Simulation summary

| formula | space group | expt. | theory | remark | calculated lowest direct bandgap [eV] |
|---|---|---|---|---|---|
| Cs2Au2Br3Cl3 | Fmm2 | - | PBE | doubtful | 0.782 |
| potassium tantalate | Cmcm, No. 63 | KTaO3 (Pm-3m): smallest direct gap 4.15 eV (295 K, spectroscopic ellipsometry) | PBE | - | 4.091 |